MnSbS2Br (C2/m): theory against experiment

### Volume
| source | value | notes |
|---|---|---|
| r2SCAN+rVV10 | 22.82 Å³/atom | calculated |
| PBEsol | 21.96 Å³/atom | calculated |
| r2SCAN+U+rVV10 | 23.16 Å³/atom | calculated |
| PET-OMat-S (machine-learned potential) | 23.71 Å³/atom | calculated |
| MACE-MPA-0 (machine-learned potential) | 24.34 Å³/atom | calculated |
| LDA | 21.42 Å³/atom | calculated |
| PBE | 23.51 Å³/atom | calculated |
| r²SCAN | 23.54 Å³/atom | calculated |
| lab | 23.38 Å³/atom | diffraction |